Simulation summary

Task: estimate the PBE0@PBE result for Rb2GeS3 in C2/m (-0.5% biaxial strain in the (100) plane).
Answer: calculated band gap 4.04 eV

Task: estimate the GW (G0W0 from PBE) result for Li2HfF6 in P-31m.
Answer: calculated band gap 11.66 eV

Q: What does DFT-LDA give for InGaS2 in I222 (on the lattice of InGaSe2) (remark: doubtful: the gap is so narrow that the bands may be crossed or inverted)?
A: The calculated band gap is 0.13 eV.

Q: What does SCAN give for AuAg₂CuIn₁₂ in #25?
A: The calculated band gap is 0.00 eV.

Q: What does B3LYP give for GeSi2N4 in Pm (at 15 GPa)?
A: The calculated band gap is 6.00 eV.

Task: estimate the HSE06@PBE result for GaAl3O6 in Cm (-0.8% uniaxial strain along [001]).
Answer: calculated band gap 5.74 eV
In experiments on GaAl3O6 (alloy, R-3c), the band gap is 7.88 eV (film, XPS energy-loss onset).

Q: What does r²SCAN give for Ba3HfTi2O9 in P4/mmm (at 3 GPa)?
A: The calculated band gap is 2.19 eV.

Task: estimate the DFT-LDA result for ordered Sn₀.₅Ge₀.₅Te in #12 (C2/m order) (remark: doubtful: the gap is so narrow that the bands may be crossed or inverted).
Answer: calculated band gap 0.11 eV

Q: What does GGA-PBE give for TiRu₂Al in #123 (+3% uniaxial strain along [001])?
A: The calculated band gap is 0.00 eV.

Q: What does DFT-LDA give for Ba₂VRuO₆ in #123 (+3.6% shear strain between [100] and [001])?
A: The calculated band gap is 0.00 eV.

Q: What does HSE06@PBE give for α-platinum dioxide in #186 (-2% uniaxial strain along [1-100])?
A: The calculated band gap is 2.85 eV.
As measured, PtO2 (P-3m1) has a band gap of 1.8 eV (nanostructure, quoted from Jin et al.).

Task: estimate the GGA-PBE result for aragonite-type lanthanum borate.
Answer: calculated band gap 4.82 eV

Q: What does GGA-PBEsol give for a sheet of BiSb₃Se₃Te₃ (+2.4% biaxial strain in its plane)?
A: The calculated band gap is 0.37 eV.

Q: What does GGA-PBEsol give for Ca₂TiSnO₆ in #25 (at 8 GPa)?
A: The calculated band gap is 2.75 eV.

Task: estimate the DFT-LDA result for Ba₃TaTi₂O₉ in #123.
Answer: calculated band gap 0.00 eV

Task: estimate the optB88-vdW result for PbZrO₂Se in #123.
Answer: calculated band gap 1.07 eV